Calculations on Mo5Ag3 (C2/m) with PET-OMat-S (machine-learned potential) yield an average volume per atom of 16.4 Å^3/atom.
Calculations on β-tin Si (I41/amd) with rev-vdW-DF2 yield an average volume per atom of 15.4 Å^3/atom. Experimentally, Si (Fd-3m) has a volume of 20.02 Å³/atom (300 K, diffraction).
Calculations on Pt₂AuTe₆ (No. 162) with LDA yield a theoretical E_gap of 0.00 eV.
Calculations on Li₂Ge₄O₉ (No. 29) with HSE06 yield a theoretical minimum vertical band gap of 4.914 eV.
Calculations on Zr₂RuPt₃Si₄ (No. 115) (P = 15 GPa) with PET-OMAD-S (machine-learned potential) yield an average volume per atom of 14.7 Å^3/atom.
Calculations on CdCrSi₄O₁₀ (No. 130) with TASK yield an effective mass of electrons of 5.86 m_e.
Calculations on MgCdHg2Se4 (P3m1) with HSE06 yield a formation energy of -0.69 eV per atom.
With PET-OMat-S (machine-learned potential), we obtain for BaFeN₃ (No. 26) (remark: without LO-TO splitting) a top zone-centre optical mode of 1883 1/cm.
Calculations on Hg2Cd4S3Se3 (P3m1) (at 3 GPa) with HSE06 yield an average volume per atom of 26.1 Å^3/atom.
With r2SCAN, we obtain for Ba₂La₂O₅ (No. 123) (keeping the Ba₂Y₂O₅ lattice) a theoretical minimum vertical band gap of 2.237 eV.
With r2SCAN, we obtain for iridium trioxide (No. 167) (+2% (11-20) biaxial strain) a strain perpendicular to the (11-20) plane of -0.816 %.
Calculations on indium arsenate (No. 20) with PBEsol (remark: doubtful: it relaxed to a cell whose proportions differ from the given one's by over 8%) yield a formation energy of -1.37 eV per atom. As measured, InAsO4 (phase not stated) has a formation enthalpy of -233.8 kcal/mol (298 K).
Calculations on CoNi₈CuSn₂ (No. 156) with r2SCAN yield an average volume per atom of 12.1 Å^3/atom.
With HSE06, we obtain for AgAl₂S₄ (No. 111) (+1.5% (001) biaxial strain, out-of-plane dimension fixed) a theoretical E_gap of 0.00 eV.
With PBEsol, we obtain for LaFe₂Si₂N (No. 65) (remark: not the ground state) a N(E) within ~0.4 eV of E_F of 0.869 states/eV per atom and a highest spin magnetic moment among all atomic sites of 1.171 Bohr magnetons.
With r2SCAN, we obtain for Mn₄Co₃Pt (No. 123) a bulk elastic modulus of 195 GPa.
With HSE06+D3(BJ), we obtain for C2H7N3O2 (P-1) a theoretical E_gap of 5.23 eV.
With PBEsol, we obtain for ordered ZnSn₀.₅Ge₀.₅As₀.₅Sb₁.₅ (No. 1) (P = 1 GPa) a N(E) within ~0.2 eV of E_F of 0.028 states/eV per atom.
With PBEsol, we obtain for Sr₂PbB₃P₃O₁₅ (No. 5) (+1% uniaxial deformation along [100]) an average volume per atom of 11.7 Å^3/atom.
Calculations on PtNi₃Ge₂Si₂ (No. 6) with r2SCAN yield a N(E) within ~0.2 eV of E_F of 0.292 states/eV per atom.
Calculations on Nb₂TiO₆ (No. 15) with r2SCAN yield an average volume per atom of 11.0 Å^3/atom.
With PET-MAD-S 1.6 (machine-learned potential), we obtain for Ba₂CaMgCd₂Sb₂As₂ (No. 8) an average volume per atom of 29.7 Å^3/atom.
With HSE06, we obtain for SnPb₄S₂Te₃ (No. 107) (-1.6% (001) biaxial strain) a cell parameter a of 4.385 Å, a lattice parameter c of 31.76 Å, a ρ_calc of 7.582 g/cc, a mean nearest-neighbour distance of 2.956 Å, a smallest first-neighbour distance of tellurium of 3.079 Å and a maximum first-shell bond length around tellurium of 3.684 Å.
Calculations on ordered Zn₀.₈Hg₀.₂Se₀.₂Te₀.₈ (No. 1) (+2.4% (001) biaxial strain, out-of-plane dimension fixed) with PBEsol yield a theoretical minimum vertical band gap of 0.445 eV.
Calculations on Nb3Ru5Co4 (Pmmm) with MACE-MPA-0 (machine-learned potential) yield a bulk elastic modulus of 246 GPa.
With MACE-MPA-0 (machine-learned potential), we obtain for Hf₄C₃S (No. 65) an average volume per atom of 13.6 Å^3/atom.
With SevenNet-l3i5 (machine-learned potential), we obtain for KPrS₂ (No. 166) (+0.8% (0001) biaxial strain) an energy difference ΔE with respect to the unstrained lattice of 0.963 meV per atom and an average in-plane stress (σ_xx + σ_yy)/2 (tensile > 0) of 0.664 GPa.
Calculations on AuSbAs (No. 198) (P = 4 GPa) with PBEsol+SOC yield a N(E) within ~0.4 eV of E_F of 0.385 states/eV per atom.
With PBEsol, we obtain for ordered GaAs₀.₄Sb₀.₆ (No. 119) (+2.4% uniaxial deformation along [110]) a theoretical E_gap of 0.00 eV.
With rVV10, we obtain for Ta₂MoS₅Se (No. 8) ([100], [010] shear strain component = +3%) a theoretical E_gap of 0.00 eV.
Calculations on BaYCu₂Ga₂ (No. 164) (-2.4% uniaxial deformation along [1-100]) with PET-OMat-S (machine-learned potential) yield an average volume per atom of 22.9 Å^3/atom.
Calculations on TaPt₂Ni (No. 119) with r2SCAN yield a N(E) within ~0.2 eV of E_F of 0.357 states/eV per atom, a mean carrier speed at the Fermi energy of 5.065 10⁵ m/s, an isotropic shear modulus μ (Hill approximation) of 104.3 GPa, a Hill Young's modulus E_H of 277.4 GPa, a relative energy vs. the Pmmn polymorph of 65.25 meV per atom and a ν_H of 0.329.